## InBi (space group P4/nmm)
PBE+D3(BJ) results
wavenumber of the lowest-lying optical phonon at the Brillouin zone centre (negative if imaginary): 51.41 cm⁻¹

## HfO2 (space group P42/nmc)
SevenNet-0+D3(BJ) (machine-learned potential) results
V/N: 11.0 Å3/atom
measured: HfO2 (P21/c): volume = 11.53 Å³/atom (diffraction)

## LiMg₇ (space group P6̄m2), -0.5% (0001) biaxial strain
DFT-PBEsol results
N(E) within ~0.2 eV of EF: 0.391 states/eV per atom
strain energy per atom: 0.313 meV/atom
average in-plane normal stress (+ tensile, − compressive): -0.405 GPa

## Ba₂ZrPbO₆ (space group Fm3̄m)
DFT-PBE results
CBM effective mass: 0.37 m_0

## α-quartz GeO₂
rigid-ion Morse (force field) results
shear modulus (VRH average): 21.42 GPa
Hill-averaged Young's modulus: 37.31 GPa
elastic constant C11: 49.60 GPa
elastic constant C12: -11.03 GPa
elastic constant C13: -6.17 GPa
elastic constant C33: 36.95 GPa
measured: C11 = 64 GPa (single crystal, Brillouin scattering), C12 = 25.1 GPa (single crystal, Brillouin scattering), C13 = 32 GPa (single crystal, Brillouin scattering), C33 = 118.8 GPa (single crystal, Brillouin scattering); GeO2 (amorphous): shear modulus = 18.7 GPa (glass, listed for glass transition range); GeO2 (amorphous, glass): Young's modulus = 43.3 GPa

## IrCo3 (space group Cmmm)
WC results
N(E) within ~0.2 eV of EF: 1.375 states/eV per atom
Fermi-surface average of vF: 2.939 10⁵ m/s
spin polarisation near the Fermi level: -40.86 %
maximum local spin moment: 1.867 μ_B

## LaGaO3 (space group Imma)
MACE-MPA-0+D3(BJ) (machine-learned potential) results
V/N: 11.9 Å3/atom
measured: LaGaO3 (Pnma): volume = 11.78 Å³/atom (diffraction)

## CdI2-type FeCl₂, -1% (0001) biaxial strain
rev-vdW-DF2 results
a: 3.438 Å
length of lattice vector c: 5.860 Å
ρ: 3.509 g/cm³
mean nearest-neighbour (NN) spacing: 2.442 Å
minimum first-shell distance around Cl: 2.442 Å
longest Cl bond length in the first coordination shell: 2.442 Å
measured: unstrained FeCl2 (hexagonal, R-3m): density = 3.16 g/cm³ (298 K)

## rhombohedral BaTiO₃, -3% uniaxial strain parallel to [0001]
revPBE results
hole effective mass (harmonic mean over directions): 1.186 m_0

## TiPtSi (space group F-43m)
DFT-PBE results
remark: without LO-TO splitting
maximum zone-center phonon frequency (no LO-TO splitting): 282 cm⁻¹

## Zn2Cd2SeTe3 (space group R3m)
DFT-PBE results
elastic constant C13: 25.54 GPa
elastic constant C33: 75.81 GPa
elastic constant C44: 15.24 GPa
Poisson's ratio (Hill): 0.313
longitudinal wave speed cL in a polycrystal: 3.445 km s⁻¹
speed of sound (shear waves, polycrystal): 1.796 km s⁻¹

## NaBiO₂ (space group P4mm), 2.5 GPa
HSE06@PBE results
remark: doubtful: the k-points may have missed a band edge, or a crossing of bands
computed band-gap energy: 2.07 eV

## Mg₂Zn₂SeTe₃ (space group Fmm2)
PET-OMAD-S (machine-learned potential) results
shear modulus (VRH average): 16.70 GPa
Hill-averaged Young's modulus: 44.40 GPa
Poisson's ratio (Hill): 0.329
longitudinal wave speed cL in a polycrystal: 3.773 km s⁻¹
speed of sound (shear waves, polycrystal): 1.904 km s⁻¹
elastic Debye temperature θD: 207.2 K

## Nb₃WO₈ (space group C2/m)
WC results
remark: doubtful: it includes the strain energy of another functional's geometry
E_f: -2.60 eV atom⁻¹

## AgBi (space group P4/mmm)
vdW-DF2 results
V/N: 28.1 Å3/atom

## BaBiO₂Br (space group I4mm), +2% uniaxial strain parallel to [110]
HSE06@PBE results
computed lowest direct bandgap: 3.606 eV

## Ca₃TiCP₂ (space group P6̄m2)
SevenNet-l3i5 (machine-learned potential) results
B0: 68 GPa

## InSn₅ (space group F222), -2% (001) biaxial strain
PET-OMat-S (machine-learned potential) results
strain energy per atom: 5.421 meV/atom
average in-plane normal stress (+ tensile, − compressive): -1.606 GPa

## Ge2Sn3SiN8 (space group Pm)
DFT (r2SCAN) results
a: 8.368 Å
b-axis length: 3.216 Å
length of lattice vector c: 8.435 Å
ρ: 5.397 g/cm³
mean nearest-neighbour (NN) spacing: 1.861 Å
conventional unit cell angle β: 119.6 °

## Ti₂HfMoC₄ (space group C2/m), +2.4% uniaxial strain parallel to [010]
DFT (r2SCAN) results
V/N: 10.9 Å3/atom

## B2 MgAu
LAK results
V/N: 18.2 Å3/atom
measured: volume = 17.31 Å³/atom (diffraction)

## GaB2P3 (space group Cmc21)
DFT-PBE results
remark: doubtful: the gap is so narrow that the bands may be inverted
hole effective mass (harmonic mean over directions): 0.328 m_0

## HfTa2C3 (space group Immm), +1.5% biaxial strain in the (001) plane
DFT-PBEsol results
longest Ta bond length in the first coordination shell: 2.278 Å
strain perpendicular to the (001) plane: -0.826 %

## ScGe2SbS5, sheet, +0.5% biaxial strain in its plane
DFT-PBEsol results
strain energy per atom: 0.405 meV/atom
mean in-plane 2D stress (positive = tensile): 0.933 N/m

## Mg₂TiGeO₆ (space group R3)
DFT-PBEsol results
remark: doubtful: it includes the strain energy of another functional's geometry
E_f: -2.60 eV atom⁻¹

## B₃AlP₂Sb₂ (space group Amm2), +3.6% [100]/[010] shear strain
DFT-PBE results
computed band-gap energy: 0.00 eV

## willemite-II Si₃N₄, (111) biaxial strain, ε∥ = +1%, ε⊥ = 0
GFN1-xTB (tight binding) results
CBM effective mass: 0.70 m_0
measured: Si3N4 (amorphous): electron mass = 0.5 m_e (film, approximate value)

## BiAlO₃ (space group P3m1)
r²SCANh results
computed lowest direct bandgap: 2.840 eV

## BiTeCl (space group P6₃mc), -1% (0001) biaxial strain
revPBE+D3(BJ) results
V/N: 31.3 Å3/atom

## PbBi6S10 (space group R-3m)
PET-OMat-S+D3(BJ) (machine-learned potential) results
E_f: -0.49 eV atom⁻¹

## Ag₂CuSn (space group P2₁/m), (010) biaxial strain, ε∥ = -2.25%, ε⊥ = 0
DFT-PBEsol results
N(E) within ~0.2 eV of EF: 0.239 states/eV per atom
strain energy per atom: 13.71 meV/atom
average in-plane normal stress (+ tensile, − compressive): -5.997 GPa

## RuNb₃O₈ (space group Immm)
DFT (LDA) results
N(E) within ~0.4 eV of EF: 0.270 states/eV per atom
shear modulus (VRH average): 94.25 GPa
Hill-averaged Young's modulus: 253.2 GPa
Poisson's ratio (Hill): 0.343
longitudinal wave speed cL in a polycrystal: 7.914 km s⁻¹
speed of sound (shear waves, polycrystal): 3.868 km s⁻¹